Calculated properties

FeSi2 (iron disilicide) (No. 123), (110) face, 5.7 Å thick film | DFT (LDA) | work function 5.09 eV [lab value: FeSi2 (Cmce): work function 4.7 eV (film, ultraviolet photoelectron spectroscopy)]
Zr2Zn2GaAl, (11-20) slab, about 8 Å thick, with tin in place of the outermost aluminum | MS0 | work function 4.53 eV
PdAu3Sn6(001) surface (No. 14), 4.8 Å thick film | DFT (PBEsol) | work function 4.44 eV
WAlO4(010) surface (No. 65), 10.0 Å thick film | DFT (LDA) | work function 5.48 eV
Pu3Ga(111) surface (No. 221), 5.1 Å thick film | DFT (LDA) (remark: not the ground state) | work function 3.56 eV
RuZn3, (100) slab, about 7 Å thick, with lithium in place of the outermost zinc | hybrid DFT (HSE06) (remark: doubtful) | work function 3.20 eV
ReCr2O6 (P42/mnm), (100) surface, 9.0 Å film | DFT (PBEsol) | work function 5.33 eV
inverse Heusler Fe2CoSi(110) surface (No. 216), 3.9 Å thick film | optB88-vdW | work function 4.81 eV
Au6Ag5Cu(001) surface (No. 71), 18.2 Å thick film | hybrid DFT (HSE06) | work function 4.53 eV
BaAgSi, (11-20) film, about 11 Å thick (on the ordered crystal's own axes) | DFT (r2SCAN) | work function 3.18 eV
Zr3C, (11-20) film, about 8 Å thick | DFT (r2SCAN) | work function 3.12 eV
Pd2Zn5(100) surface (No. 127), 13.1 Å thick film | OFR2 | work function 4.31 eV
RbIrTe2(11-20) surface (No. 166), 4.1 Å thick film | DFT (PBEsol) | work function 3.43 eV
SrMgPd2Ga(100) surface (No. 119), 8.4 Å thick film | DFT (LDA) | work function 3.80 eV
FeCoSi(010) surface (No. 62), 5.6 Å thick film | DFT (PBEsol) | work function 4.95 eV
Nb2WS6 (No. 12), atomically thin sheet, 1-layer | r2SCAN+D3(BJ) | work function 5.66 eV